Calculated properties

monoclinic Cu1 Ga1 S1 Se1 [Cc, no. 9], v_{S}^{0}, +0.75% biaxial strain in the (001) plane ({001} in the parent tetragonal cell), 32-atom supercell; HSE03; calculated largest spacing between adjacent energy levels near the Fermi level: 1.314 eV; calculated energy separation between the highest filled and lowest empty states: 1.314 eV; vs experiment: undoped Cu1 Ga1 S1 Se1 (I-42d): optical gap = 1.92 eV (temperature not clearly stated, probably 77 K, absorption)
rhombohedral Al2 S6 Zn3 [R3, no. 146]; WC; calculated largest spacing between adjacent energy levels near the Fermi level: 2.456 eV; calculated energy separation between the highest filled and lowest empty states: 2.456 eV
BeCdSeS [Pmm2]; PBEsol+D3(BJ); calculated largest spacing between adjacent energy levels near the Fermi level: 1.482 eV; calculated energy separation between the highest filled and lowest empty states: 1.482 eV
rhombohedral Br1 Cl1 K2 [R-3m, no. 166], O_{Cl}, sublattice concentration 1/7; HSE06+D3(BJ) (remark: doubtful); calculated largest spacing between adjacent energy levels near the Fermi level: 3.568 eV
trigonal Al2 Ga1 N3 [P3m1, no. 156], C_{N} (site 2 of 6), 16.7% C-doped; PBE+D3; calculated largest spacing between adjacent energy levels near the Fermi level: 1.546 eV; calculated energy separation between the highest filled and lowest empty states: 0.000 eV; vs experiment: Al2 Ga1 N3 (alloy, P63mc): band gap = 4.87 eV (film, optical transmittance and reflectance)
WSe2 [P63/mmc], under -1.2% of biaxial strain in the (0001) plane; DFT (LDA); calculated largest spacing between adjacent energy levels near the Fermi level: 0.828 eV; calculated energy separation between the highest filled and lowest empty states: 0.828 eV; vs experiment: unstrained WSe2 (layer-type, P63/mmc): band gap = 1.2 eV
4H-tin disulfide, As_{S} (site 1 of 2), 6.25% As-doped; PBE+rVV10L; calculated largest spacing between adjacent energy levels near the Fermi level: 0.371 eV; calculated energy separation between the highest filled and lowest empty states: 0.000 eV; vs experiment: undoped SnS2 (4-layer polytype, P63mc): band gap = 2.22 eV (optical absorption)
tetragonal Hf2 O8 Si1 Sn1 [I-4m2, no. 119]; HSE06@PBE; calculated largest spacing between adjacent energy levels near the Fermi level: 5.318 eV; calculated energy separation between the highest filled and lowest empty states: 5.318 eV
SnGeSiN4 [Cm], neutral Ge-on-Sn antisite, 28-atom cell; HSE06@PBE; calculated largest spacing between adjacent energy levels near the Fermi level: 2.227 eV; calculated energy separation between the highest filled and lowest empty states: 2.227 eV
cubic calcium hydride fluoride [F-43m, no. 216], Ba_{Ca}, sublattice concentration 1/8; PBE0@PBE; calculated largest spacing between adjacent energy levels near the Fermi level: 6.327 eV; calculated energy separation between the highest filled and lowest empty states: 6.327 eV
monoclinic Cd1 Li1 O4 P1 [C2, no. 5], Tl_{Cd}, (110)-oriented, in-plane biaxial strain of +1.6%, 1 of 5 sites doped; HSE06@PBE; calculated largest spacing between adjacent energy levels near the Fermi level: 2.159 eV; calculated energy separation between the highest filled and lowest empty states: 1.109 eV; total magnetization of the cell: 1 μ_B; largest local spin magnetic moment μ_spin: 0.224 μ_B
trigonal Ag1 Cs5 Se3 [P31m, no. 157], Ag_{Cs}^{0} (3-fold site), cell size N_atoms = 27; DFT-PBE; calculated largest spacing between adjacent energy levels near the Fermi level: 0.898 eV; calculated energy separation between the highest filled and lowest empty states: 0.898 eV
monoclinic Al4 As5 Ga2 P1 [Cm, no. 8]; PBE+D4; calculated largest spacing between adjacent energy levels near the Fermi level: 1.132 eV; calculated energy separation between the highest filled and lowest empty states: 1.132 eV
monoclinic Ba1 O8 P2 Sn1 [C2/m, no. 12], Si_{P}, 25% Si-doped; PBE0; calculated largest spacing between adjacent energy levels near the Fermi level: 4.086 eV; calculated energy separation between the highest filled and lowest empty states: 2.353 eV; total magnetization of the cell: 1 μ_B; largest local spin magnetic moment μ_spin: 0.665 μ_B; vs experiment: undoped Ba1 O8 P2 Sn1 (C2/m): optical gap = 3.65 eV (UV absorption edge, UV-Vis absorption)
orthorhombic Ge1 S2 Sn1 [Pmn21, no. 31], Se_{S} (next to 3 Sn), sublattice concentration 1/16; PBE0@PBE; calculated largest spacing between adjacent energy levels near the Fermi level: 1.746 eV; calculated energy separation between the highest filled and lowest empty states: 1.746 eV
germanium monosulfide, Cl_{S} in a sheet, sublattice concentration 1/16; HSE03; calculated largest spacing between adjacent energy levels near the Fermi level: 1.077 eV; calculated energy separation between the highest filled and lowest empty states: 0.000 eV; largest local spin magnetic moment μ_spin: 0.115 μ_B